KNp(SO4)2 (P-1): theory against experiment

Volume: calculated: r²SCAN 13.27 Å³/atom; r2SCAN+U 13.29 Å³/atom | experiment: 13.09 Å³/atom (100 K, diffraction)